| Crystal | Symmetry | Case | Functional | Remark | Calculated min. direct gap [eV] | lab value |
|---|---|---|---|---|---|---|
| SnSiSe₂F₂ | Pmn2₁ | on the lattice of SnSiS2F2 | HSE06@PBE | - | 1.674 | - |
| Na6O2BrI | P4/mmm | - | DFT-HSE06 | - | 3.220 | - |
| HgMgSe₂ | P3m1 | - | r2SCAN0 | - | 1.946 | - |
| In₃GaAs₄ | R3m | +1.6% biaxial strain in the (0001) plane | DFT-r2SCAN | doubtful: the gap is so narrow that the bands may be crossed or inverted | 0.136 | unstrained In0.75Ga0.25As (alloy, F-43m): band gap = 0.57 eV (12 K, band-to-band photoluminescence peak) |
| Mg₂ZnSe₂S | Cmc2₁ | - | HSE06@PBE | - | 3.489 | - |
| wurtzite GaN | P63mc | +1% biaxial strain in the (0001) plane | GW (G0W0 from PBE) | - | 2.656 | unstrained GaN (wurtzite, P63mc): band gap = 3.5 eV |
| GeSiO₄ | Cmmm | -2.4% uniaxial strain along [001] | HSE06@PBE | - | 5.316 | - |
| WMoS₃Se | P3m1 | - | DFT-PBE | - | 0.805 | - |
| Ge₂As₂Te₅ | P-3m1 | -0.8% biaxial strain in the (0001) plane | HSE06@PBE | - | 0.572 | - |
| Rb₂O₆IBr | R3m | +1.5% biaxial strain in the (10-10) plane, other dimensions held | HSE06@PBE | - | 4.734 | - |
| CaCdCl₄ | - | 2D form, -1.5% uniaxial strain in its plane, at right angles to a shortest lattice vector | DFT-r2SCAN | - | 4.802 | - |
| BiGaO₃ | R3c | -2.25% biaxial strain in the (0001) plane | DFT (LDA) | - | 3.208 | - |
| AlGaO₃ | R3c | +0.5% uniaxial strain along [0001] | HSE06@PBE | - | 5.712 | AlGaO3 (alloy, R-3c): band gap = 6.45 eV (film, XPS energy-loss onset) |
| Li2BiNbO6 | R-3 | - | PBE+U | - | 1.447 | - |
| monoclinic AlNbO4 | C2/m | on the lattice of GaNbO4 | DFT-PBEsol | - | 3.744 | - |
| SiGe | Ama2 | - | DFT-PBE | - | 0.434 | - |
| Al₂PAs | R3m | -2.4% biaxial strain in the (11-20) plane | DFT-r2SCAN | - | 2.432 | - |
| Ge₂TeSe | R3m | -3% biaxial strain in the (0001) plane, other dimensions held | PBE0 | - | 0.831 | - |
| zincblende AlAs | F-43m | -1.5% uniaxial strain along [111] | GW (G0W0 from PBE) | - | 2.904 | unstrained AlAs (F-43m): smallest direct gap = 3.02 eV (at room temperature) |
| K₂ClBr | C2/m | - | DFT-HSE06 | - | 5.844 | - |
| SnPtS₂Se₂ | P2/m | - | rev-vdW-DF2 | - | 0.548 | - |
| cubic Hf₃N₄ | I-43d | +2% biaxial strain in the (111) plane | HSE06@PBE | - | 2.077 | unstrained Hf3N4 (cubic Th3P4 type, I-43d): band gap = 1.8 eV (nearly direct; spectroscopy combined with theory, soft X-ray spectroscopy) |
| GeSi₅N₈ | I-4 | -3% uniaxial strain along [110] | DFT-r2SCAN | - | 4.404 | - |
| ZnCdGa₄O₈ | F-43m | - | DFT-r2SCAN | - | 2.644 | - |